Simulation summary

At the MACE-MPA-0 (machine-learned potential) level, rutile SnO₂ (P4₂/mnm) (+1% biaxial strain in the (001) plane) shows an E_strained − E_unstrained of 2.017 meV atom⁻¹ and a direction-averaged in-plane stress σip (positive for tension) of 2.546 GPa. According to DFT-PBEsol, Hf₃Nb₂Al₃ (P6₃/mcm) has a ΔHf of -0.33 eV atom⁻¹. At the PBE+D3(BJ) level, AuHg3 (P63/mmc) (remark: doubtful) shows a density of electronic states g(E) within roughly 0.2 eV on either side of the Fermi level of 0.346 states/eV per atom. According to HSE06@PBE, GeSi₂N₄ (P2₁/m) (+1.6% biaxial strain in the (001) plane) has a computed bandgap of 4.64 eV. At the DFT (r2SCAN) level, ordered BiTe₀.₅Se₀.₅ (P3m1) (remark: doubtful: it includes the strain energy of another functional's geometry) shows a ΔHf of -0.29 eV atom⁻¹. At the DFT-PBE level, Sc₂PdO₃S (P-6m2) shows a density of electronic states g(E) within roughly 0.2 eV on either side of the Fermi level of 0.482 states/eV per atom. According to DFT-PBEsol, SiO₂ (P4₁2₁2) (at 4 GPa) has a volume per atom of 12.0 Å3/atom. Experimentally, SiO2 (P41212) at ambient pressure has a volume of 14.11 Å³/atom (10 K, diffraction). According to hybrid DFT (HSE06), orthorhombic ZnSiN₂ (Pna2₁) (-2% uniaxial strain along [001]) has a computed minimum direct band gap of 5.258 eV. At the PBE0 level, Ba3HfTi2O9 (Cmmm) shows a computed minimum direct band gap of 4.415 eV. At the DFT-PBE level, AlBP₂ (R3m) (remark: without LO-TO splitting) shows an ω_max(Γ) of 697 1/cm. According to DFT (LDA), Sr₂ZrRuO₆ (I4/m) has a spin polarisation near the Fermi level of -67.19 % and a largest local spin magnetic moment μ_spin of 1.006 μ_B. According to SevenNet-0 (machine-learned potential), ordered Mg₀.₇₅Cd₀.₂₅O (P2/m) has an incompressibility of 147 GPa. According to DFT-PBEsol, HfMnGa₂ (Cmmm) has a magnetization M of 0.60 μB/atom. According to DFT (LDA), Ge₂Ga₂Te₅ (P-3m1) (+1.2% biaxial strain in the (0001) plane) (remark: doubtful) has a density of electronic states g(E) within roughly 0.2 eV on either side of the Fermi level of 0.362 states/eV per atom and an E_strained − E_unstrained of 2.001 meV atom⁻¹. At the hybrid DFT (HSE06) level, ZrGe₃O₈ (C222) shows a computed minimum direct band gap of 4.054 eV. According to DFT-PBEsol, RhCo₃ (P-6m2) (+3.6% uniaxial strain along [0001], other dimensions held) has a magnetization M of 0.00 μB/atom.